| formula | space group | case | method | remark | result | measured |
|---|---|---|---|---|---|---|
| (101) SrCo2P2 surface | No. 139 | 3.5 Å slab | r²SCAN | doubtful: it includes the strain energy of another functional's geometry | E_surf 1.26 J m-2 | - |
| InAlS3 | No. 148 | Si_Al defect, sublattice concentration 1/6 | PET-OMat-S (machine-learned potential) | - | ΔE_sub 2.01 eV | - |
| (100) W3Mo2 surface | No. 12 | 19.2 Å slab | rev-vdW-DF2 | doubtful: it includes the strain energy of another functional's geometry | E_surf 3.73 J m-2 | - |
| GeSi2N4 | No. 11 | V_N^× defect (site 2 of 4), 28-atom simulation cell | AM05 | - | calculated max. energy gap near E_F 1.125 eV; calculated energy separation between the highest filled and lowest empty states 0.000 eV | - |
| (11-20) IrCoSi4 surface | No. 166 | 7.7 Å slab | GGA-PBE | doubtful: it includes the strain energy of another functional's geometry | E_surf 1.44 J m-2 | - |
| TaAsCl | No. 160 | two-dimensional (2D) nanosheet, thickness of 3 layers | PBE+D3(BJ) | - | mean density of states in a window of roughly ±0.2 eV centred on E_F 0.502 states/eV per atom | - |
| NiO | Fm-3m | (110) surface, 8.6 Å film | optB86b-vdW | doubtful | calculated VBM–CBM gap 0.00 eV | bulk NiO (rocksalt (cubic), Fm-3m): band gap = 4.0 eV |
| ScAlN2 | P4/mmm | (110) surface, 6.4 Å film | GGA-PBEsol | - | calculated direct band gap 1.296 eV | - |
| TaC | - | (110) film, about 10 Å thick | WC | - | mean density of states in a window of roughly ±0.2 eV centred on E_F 0.378 states/eV per atom | - |
| TaMo | - | (010) film, about 14 Å thick ({110} on the underlying cubic axes) | GGA-PBEsol | - | calculated VBM–CBM gap 0.00 eV | - |
| HfZrCN | P3m1 | - | PET-MAD-S 1.6 (machine-learned potential) | - | incompressibility 222 GPa | - |
| aktashite (Cu6Hg3As4S12) | - | As_S^× defect (site 4 of 4), 25 atoms per supercell, pure elements as reference | r²SCAN | doubtful: it includes the strain energy of another functional's geometry | ΔE_f 0.97 eV | - |
| (11-20) WC-type niobium nitride surface | - | 7.3 Å slab | r2SCAN+rVV10 | - | calculated VBM–CBM gap 0.00 eV | bulk NbN (Fm-3m): band gap = 0 eV (a metal, no gap) |
| ScIn2Al2GaN6 | No. 8 | - | PET-OMat-S (machine-learned potential) | - | Hill-averaged shear modulus G_H 69.49 GPa; Young's modulus (Voigt–Reuss–Hill average) 180.5 GPa; highest Gamma-point phonon wavenumber of the calculated cell 709.1 cm⁻¹; E_mix (ref. ScIn2Ga3N6 and ScIn2Al3N6, both Cm) -5.295 meV/atom; polycrystalline Poisson's ratio ν (Hill average) 0.298; longitudinal wave speed c_L in a polycrystal 6.909 km/s | - |
| Ti2Rh5Cu2Al5 | P4mm | - | r²SCAN | - | net spin moment 0.04 μB/atom | - |
| (110) TiRuNiAl surface | No. 99 | 10.7 Å slab | DFT-LDA | doubtful: it includes the strain energy of another functional's geometry | E_surf 2.19 J m-2 | - |